With DFT-r2SCAN, we obtain for a neutral Sc-on-Sn antisite (ScSn) in Mg$_{2}$ScSn (space group P4/mmm, no. 123) (32-atom cell, from the pure elements) a defect formation enthalpy ΔH$_{f}$ of 2.6 eV.
Calculations on the (100) surface of Cs2NiCl5 (space group I4mm) (10.8 Å film) with DFT-r2SCAN yield an EA of 5.9 eV.
Calculations on a (101)-oriented Ca$_{3}$W$_{2}$N$_{6}$ surface (space group I4/mmm, no. 139) (3.8 Å film) with DFT-r2SCAN yield a calculated lowest direct bandgap of 2.533 eV.
Calculations on Fe$_{3}$CoNi (space group P4mm, no. 99) with SevenNet-0 (machine-learned potential) yield a stiffness matrix element C44 of 76.79 GPa, a ν$_{H}$ of 0.373, an isotropic aggregate V$_{P}$ of 5.025 km/s, an aggregate shear-wave velocity V$_{S}$ of 2.259 km/s and a Debye temperature (elastic) of 336.2 K.
In experiments on AgGaS2 (I-42d), the band gap is 2.7 eV (77 K, photoluminescence excitation). With r2SCANh, we obtain for chalcopyrite AgGaS2 (space group I-42d) a calculated largest energy gap near the Fermi level of 2.203 eV and a calculated energy gap between occupied and unoccupied states of 2.203 eV.
Calculations on Ge substituting for Sb (GeSb) (site 4 of 4) in Ga$_{5}$Al$_{2}$Sb$_{7}$ (space group I$\bar{4}$m2, no. 119) (1 in 14) with PET-OMAD-S+D3(BJ) (machine-learned potential) yield an energy of substitution of 0.5 eV.
With DFT (LDA), we obtain for a (001)-oriented CoNi$_{4}$ surface (space group I4/m, no. 87) (5.2 Å film) a WF of 5.0 eV.
With MACE-MPA-0 (machine-learned potential), we obtain for the (010) surface of Ca3Co4Ga2 (space group C2/m) (6.1 Å film) an E$_{surf}$ of 1.1 J/m².
Calculations on Ga$_{8}$Al$_{4}$As$_{2}$BiSb$_{9}$ (space group P3m1, no. 156) (middle pair) with CAM-B3LYP+SOC yield a calculated largest energy gap near the Fermi level of 1.798 eV and a calculated energy gap between occupied and unoccupied states of 1.798 eV.
With DFT-r2SCAN, we obtain for a nanosheet of ordered In$_{0.375}$Ga$_{0.625}$Se$_{0.5}$S$_{0.5}$ (space group Pm, no. 6) (2 layers) (remark: doubtful) an EA of 4.0 eV.
Calculations on As substituting for Se in Cd2SeTe (space group Pmc21) (1 in 8) with DFT (LDA) (remark: doubtful: it includes the strain energy of another functional's geometry) yield an energy of substitution of 1.8 eV.
With DFT-r2SCAN, we obtain for a (11$\bar{2}$0)-oriented Sn$_{2}$Ge$_{3}$C surface (space group P3m1, no. 156) (5.9 Å film) a calculated E$_{gap}$ of 0.0 eV.